At the PBE level, the (001) ordered W0.5Mo0.5 surface (space group Pmmm) (4.4 Å film) shows an E_vac − EF of 4.5 eV.
According to PBE+D3, the (100) InGaAlN3 surface (space group P2_1) (14.7 Å film) (remark: doubtful: it includes the strain energy of another functional's geometry) has a surface energy σ of 1.8 J/m^2.
According to r2SCAN, InGaAsBi (space group R3m) has an E_f of -0.2 eV atom⁻¹.
According to PBE+D3(BJ), a sheet of Pt2PBr (space group R3m) (3 layers) (remark: doubtful) has an E_vac − E_CBM of 5.4 eV.
According to PBEsol, YCuZnP2 (space group P3m1) has a calculated energy of the lowest unoccupied state relative to the highest occupied state of 0.000 eV.
According to r2SCAN+rVV10, platinum at the nickel position in ThNi2 (space group Fd-3m) (1 in 16) has a density of electronic states g(E) within roughly 0.4 eV on either side of the Fermi level of 0.949 states/eV per atom.
At the PBE level, Mn substituting for Ag in AgI (space group F-43m) (1 in 16) (remark: doubtful: the moment doesn't fit the electron count, so bands are partly filled on this k-mesh) shows a calculated widest band gap in the vicinity of the Fermi level of 1.154 eV and a calculated energy of the lowest unoccupied state relative to the highest occupied state of 0.000 eV. In the lab, undoped AgI (zincblende, F-43m) shows a band gap of 2.8 eV.
According to r2SCAN, the (11-20) InScO3 surface (space group P3m1) (11.8 Å film) has a calculated lowest direct band-gap energy E_dir of 2.649 eV.
According to PBEsol+D3(BJ), the (001) rock-salt LiH surface (4.0 Å film) has a calculated band gap of 2.7 eV.
According to MACE-MPA-0 (machine-learned potential), the (001) orthorhombic ZnSb surface (space group Pbca) (12.3 Å film) has a surface energy σ of 0.3 J/m^2.
At the r2SCAN level, a (001) film of CsI (about 12 Å thick) shows an E_vac − E_VBM of 5.7 eV.
According to SevenNet-l3i5 (machine-learned potential), MgZn2SiO5 (space group P4/nmm) has a second-order elastic constant C44 of 57.73 GPa, a largest normal-mode wavenumber at the simulation cell's Brillouin-zone center of 954.9 cm⁻¹, a Poisson's ratio from the Hill-averaged bulk and shear moduli of 0.343, a speed of sound (longitudinal, polycrystalline) of 7.058 km/s, a speed of sound (shear waves, polycrystal) of 3.451 km/s and a Debye temperature ΘD from the average sound velocity of 520.2 K.
According to SevenNet-l3i5 (machine-learned potential), Cs3OCl (space group P6_3/mmc) has a mean atomic volume of 38 Å3/atom. In experiments on Cs3OCl (Pnma), the volume is 34.30 Å³/atom (diffraction).
According to LDA, EuAgAs (space group P6_3/mmc) has a largest local spin magnetic moment μ_spin of 6.757 μB.
According to PBE, Co2NiSi6 (space group Immm) has a length of lattice vector a of 3.794 Å, a unit-cell parameter b of 5.384 Å, a c lattice constant of 11.40 Å, a density ρ of 4.923 g/cm^3, a mean nearest-neighbor separation of 2.318 Å and a minimum atomic pair distance r_min of 2.313 Å.
At the r2SCAN level, SnPb3S4 (space group Pm-3m) shows a mean atomic volume of 26 Å3/atom.
At the PBEsol level, the (001) rock-salt AlN surface (6.1 Å film) shows an E_vac − E_CBM of 1.7 eV. Experiment gives AlN (phase not stated) an electron affinity of 1.9 eV (clean surface, approximate).
At the r2SCAN level, a sheet of ordered GaTe0.5Se0.25S0.25 (remark: doubtful) shows an E_vac − E_CBM of 3.7 eV.
At the r2SCAN level, hafnium at the yttrium position in YB6 (space group Pm-3m) (1 in 8) shows a density of electronic states g(E) within roughly 0.4 eV on either side of the Fermi level of 0.118 states/eV per atom.
According to r2SCAN, the (110) surface of InN (space group F-43m) (5.3 Å film) has an E_vac − E_VBM of 5.3 eV.
At the HSE06 level, Nb substituting for Sn (next to 2 S and 4 Se) in SnSSe (space group C2/m) (12.5% Nb) (remark: doubtful: a missing or small moment may come from starting with too little spin, or none) shows a calculated widest band gap in the vicinity of the Fermi level of 0.293 eV, a calculated energy of the lowest unoccupied state relative to the highest occupied state of 0.000 eV, a net spin magnetic moment per cell of 0.000 μB and a largest local spin magnetic moment μ_spin of 0.000 μB. In experiments on SnSSe (alloy, P-3m1), the band gap is 1.59 eV (nanostructure, diffuse reflectance).
At the HSE06@PBE level, oxygen at the fluorine position in KNaGeF6 (space group F-43m) (16.7% O) shows a calculated energy of the lowest unoccupied state relative to the highest occupied state of 3.567 eV, a net spin magnetic moment per cell of 1 μB and a largest local spin magnetic moment μ_spin of 0.524 μB.
At the r2SCAN level, a neutral cadmium-on-magnesium antisite in ordered Mg0.5Cd0.5SnO3 (space group R3) (40-atom cell, from the pure elements) (remark: doubtful) shows a defect formation enthalpy ΔHf of 3.6 eV.
At the r2SCAN level, a neutral tin vacancy defect in ordered Si0.5Ge0.25Sn0.25 (space group P3m1) (36-atom cell) shows a density of electronic states g(E) within roughly 0.4 eV on either side of the Fermi level of 0.176 states/eV per atom.
At the PBE level, the (110) surface of RuNiCu (space group I4mm) (5.5 Å film) shows a surface energy σ of 2.2 J/m^2.
At the r2SCAN level, Ta3Nb3CN2 (space group P3) shows a mean atomic volume of 14 Å3/atom.
At the PBE level, a sheet of GaSe shows a length of lattice vector a of 3.819 Å and a distance between the outermost atomic planes of 4.837 Å.
According to PBEsol, Ba4CdSnAs4 (space group Cm) (remark: doubtful) has a Hill shear modulus of 15.97 GPa, a Young's modulus (Voigt–Reuss–Hill average) of 41.39 GPa, a Poisson's ratio from the Hill-averaged bulk and shear moduli of 0.296, a speed of sound (longitudinal, polycrystalline) of 3.138 km/s, a speed of sound (shear waves, polycrystal) of 1.690 km/s and a Debye temperature ΘD from the average sound velocity of 176.8 K.
According to PBEsol, the (100) LaFeSi surface (space group P4/nmm) (16.2 Å film) (remark: doubtful) has an E_vac − EF of 3.2 eV. Measurements on LaFeSi (P4/nmm) find a work function of 3.2 eV (powder).
At the HSE06@PBE level, the (11-20) SnGe2Se2Te surface (space group P3m1) (8.3 Å film) shows an E_vac − E_CBM of 3.9 eV.
According to LDA, gallium at the silicon position in ordered MgGe0.5Si0.5O3 (space group R3) (1 in 4) (remark: doubtful: the moment doesn't fit the electron count, so bands are partly filled on this k-mesh) has a net spin magnetic moment per cell of 0.879 μB and a largest local spin magnetic moment μ_spin of 0.064 μB.
According to PBE, the (111) surface of La3Ga (space group Pm-3m) (5.7 Å film) has a mean nearest-neighbor separation of 3.148 Å, a vertical distance between the film's topmost and bottommost nuclei of 2.798 Å and a minimum atomic pair distance r_min of 3.148 Å.